Computed values

Bi2Ti4O11(010) (C2/m), Bi2Ti4O11 termination above Bi2Ti4O11, from the bulk band edges by HSE06 => IP 6.8 eV
τ-phase U2Co21B6, isolated Cu solute atom by r2SCAN (remark: it replaces Co; with a chemical potential of 0.0 eV for the replaced atom) => solution energy relative to the elemental solute 0.06 eV
Ca4Si2O7F2 (P21/c), Ca vacancy defect, site multiplicity 4, Wyckoff letter e, coordinates 0.33 0.14 0.92 by r2SCAN with HSE06 band edges (remark: further charges may be stable) => 300 K emission peak width (FWHM) for capture of a CBM electron by the -1 charge state 0.80 eV
Hf3Ni4Sb4(001) (I-42m), a half-occupied layer of Ni termination above HfSb2, from the bulk band edges by r2SCAN => electron affinity 4.0 eV
Sr5TeSe4 (I4/m), (001) surface, ending in Sr5TeSe4 over Sr5TeSe4 by r2SCAN+rVV10 => Δz of surface Te (positive away from the slab center) 0.25 Å, Δz of surface Se (positive away from the slab center) -0.03 Å
Y6Ru2In(100) (Immm), Y termination above Y and Y2Ru2In by r2SCAN => isotropic part of the surface stress tensor (positive for tension) 0.3 N/m
AgGaSiS4 (I-4), Ag-on-Ga antisite defect by r2SCAN with HSE06 band edges => number of unpaired electrons in the -1 charge state 1, number of unpaired electrons in the -2 charge state 0.00
(AlxY1−x)2O3 (x = 0.625) (R-3c), randomly substituted solid solution by HSE06 (remark: The cell didn't keep the structure that is given, since its atoms moved up to 1.3 Å from their sites, so its values are those of a distorted form) => computed band-gap energy (incl. SOC) 5.78 eV; vs expt.: undoped Al1.25Y0.75O3 (Ia-3d): band gap 8.0 eV
ZnGaAlO4 (Imma), Li substituting for Zn, growth conditions most conducive to defect formation by r2SCAN with HSE06 band edges (remark: further charges may be stable) => formation energy (charge +1, Fermi level at VBM) 2.24 eV, formation energy (charge 0, Fermi level at VBM) 2.11 eV, formation energy (charge -1, Fermi level at VBM) 3.13 eV
Ba4In2Te2S5(100) (P4/mbm), Ba (out of BaS2) termination above Te, 2 S (out of BaS2) and Ba2In2S, from the bulk band edges by r2SCAN+rVV10 => IP 3.8 eV
Zr3O(10-10) (R-3c), Zr3O termination above Zr3O by r2SCAN => γ_surf 1.9 J m⁻²
WMoS4 (P-6m2), F substituting for S, 2g site at (0, 0, 0.38) by HSE06 => E(+1/0) - E_VBM 0.38 eV, E_CBM - E(+1/0) 0.99 eV
InSiTe3 (C2/m), interstitial H by r2SCAN+rVV10 with HSE06 band edges (remark: further charges may be stable) => E(+1/−1) - E_VBM 0.98 eV, E_CBM - E(+1/−1) 0.11 eV
Ca2SnO4 (Pbam), electron trapped by its own lattice distortion by r2SCAN (remark: no self-trapped carrier was found) => E_trap 0.00 eV
BiIn2GaS6 (P21/m), S vacancy, site 2e at 0.01 0.25 0.78 by DD-RSH-CAM (remark: further charges may be stable) => E(+2/0) - E_VBM 1.67 eV, E_CBM - E(+2/0) 1.33 eV, E(0/−2) - E_VBM 2.22 eV, E_CBM - E(0/−2) 0.78 eV
Cu2O (Pn-3m), O vacancy defect, growth conditions most conducive to defect formation by r2SCAN with HSE06 band edges (remark: further charges may be stable) => formation energy with the Fermi level at midgap 0.54 eV